HfTiAu (space group P4/nmm) by vdW-DF3-opt2 → average volume per atom 18.3 Å³/atom
CdHgSeTe₃Zn₂ (space group Cm), -1% biaxial strain in the (001) plane by DFT (r2SCAN) → average volume per atom 30.0 Å³/atom
Ge₅Se₅SnTe (space group P3m1) by PET-OMat-S (machine-learned potential) → average volume per atom 25.4 Å³/atom
MgCd2Se3 (space group P-3m1) by DFT (LDA) → average volume per atom 20.9 Å³/atom
AsNO (space group I2₁2₁2₁) by PBEsol+D3 → average volume per atom 14.3 Å³/atom
elpasolite Cs2LiLaCl6 (space group Fm-3m) by DFT (PBEsol) → average volume per atom 29.6 Å³/atom
Nb₈Ni₃Ru (space group C2/m), -1% biaxial strain in the (001) plane by N12 → average volume per atom 15.4 Å³/atom
ZnIr2Ga (space group Fm-3m) by DFT (r2SCAN) → average volume per atom 13.6 Å³/atom
Br₆In₂Ra (space group R3) by r2SCAN+D3(BJ) → average volume per atom 40.0 Å³/atom
NbSe (space group P63/mmc) by DFT (PBEsol) → average volume per atom 17.3 Å³/atom
LuC₃O₆H₃ (space group R3m) by MACE-MPA-0 (machine-learned potential) → average volume per atom 9.4 Å³/atom
LiPS₄Zn (space group I4̄) by DFT (PBEsol) → average volume per atom 20.8 Å³/atom; vs experiment: volume = 20.96 Å³/atom (diffraction)
TeZn (space group P6₄22) by DFT (LDA) → average volume per atom 24.0 Å³/atom; vs experiment: TeZn (F-43m): volume = 28.08 Å³/atom (diffraction)
Mg₃S₇SeZn₅ (space group P3m1) by optB88-vdW → average volume per atom 21.5 Å³/atom
Nb₅Ti (space group C2/m) by DFT (r2SCAN) → average volume per atom 17.9 Å³/atom
Cd₂Zn₃ (space group P3̄m1) by DFT (PBEsol) → average volume per atom 18.7 Å³/atom
GeNb₂Ni₂Si (space group P4mm) by DFT (PBEsol) → average volume per atom 13.7 Å³/atom
NbO₄Sc (space group C2/c) by SevenNet-0 (machine-learned potential) → average volume per atom 11.4 Å³/atom
β-cristobalite O₂Si (space group I4̄2d), +1.6% biaxial strain in the (001) plane by DFT (LDA) → average volume per atom 15.1 Å³/atom; vs experiment: unstrained O2Si (P3121): volume = 12.56 Å³/atom (diffraction)
AuCa (space group Cmcm) by BEEF-vdW (remark: doubtful: it relaxed to a cell whose proportions differ from the given one's by over 8%) → average volume per atom 29.6 Å³/atom
NiAs-type CuSn by DFT (PBEsol) → average volume per atom 18.3 Å³/atom; vs experiment: volume = 19.33 Å³/atom (diffraction)
AlCl₆Ru (space group R3̄m) by r2SCAN+rVV10 (remark: not the ground state) → average volume per atom 30.2 Å³/atom
BiNbO₄ (space group P2/c) by DFT (PBEsol) → average volume per atom 13.1 Å³/atom; vs experiment: BiNbO4 (P-1): volume = 13.55 Å³/atom (diffraction)
As₂Ga₃Sb (space group I4̄m2) by MS1 → average volume per atom 25.0 Å³/atom
NRuW (space group Imma) by hybrid DFT (HSE06) → average volume per atom 11.5 Å³/atom
Ag₅Sr (space group F4̄3m), at 1.5 GPa by PET-OMat-S (machine-learned potential) → average volume per atom 21.0 Å³/atom; vs experiment: Ag5Sr (P6/mmm) at ambient pressure: volume = 21.29 Å³/atom (diffraction)
AlN (space group Fm-3m), at 5 GPa by PET-OMat-S (machine-learned potential) → average volume per atom 8.2 Å³/atom; vs experiment: AlN (P63mc) at ambient pressure: volume = 10.43 Å³/atom (diffraction)
Ag₂Al₃AuZr₃ (space group P6̄2m) by DFT (LDA) → average volume per atom 17.9 Å³/atom
CuTa₅ (space group Cmmm) by HISS → average volume per atom 17.1 Å³/atom
SnTa₂ (space group I4/mmm) by optB88-vdW → average volume per atom 19.3 Å³/atom
Au2HgSiS2Se2 (space group Fmm2) by r2SCAN+SOC → average volume per atom 23.6 Å³/atom
B₂FeMn₃ (space group Fmm2) by rMS-RPBEl → average volume per atom 8.5 Å³/atom